DFT results

compound  symmetry  measured  theory  result
K2NaReH6  Fm-3m  -  r2SCAN+rVV10  mean atomic volume 13.5 Å³/atom
LiCoPO4  Imma  LiCoPO4 (Pnma): volume 10.15 Å³/atom (298 K, diffraction)  r2SCAN+U  mean atomic volume 9.1 Å³/atom
Nb2RhC  P63/mmc  -  DFT (r2SCAN)  total magnetic moment per atom 0.00 μB per atom
orthorhombic Ba3InO3N  Pmn2_1  -  r2SCAN+rVV10  enthalpy of formation -2.01 eV/atom
tetragonal NdThGeP  I4_1md  -  DFT (r2SCAN)  ρ_calc 7.41 g/cm3; energy relative to competing phases 10 meV atom⁻¹; DOS at the Fermi level 0.19 per eV per atom
hexagonal LaCl3  P63/m  -  r2SCAN0  mean atomic volume 26.9 Å³/atom
FeSnF5  I4  -  r2SCAN+U  total magnetic moment per atom 0.00 μB per atom
hexagonal RbK2Cd3Sb3  P-6m2  -  HSEsol  computed direct band gap 0.77 eV; ρ_calc 4.62 g/cm3; energy relative to competing phases 25 meV atom⁻¹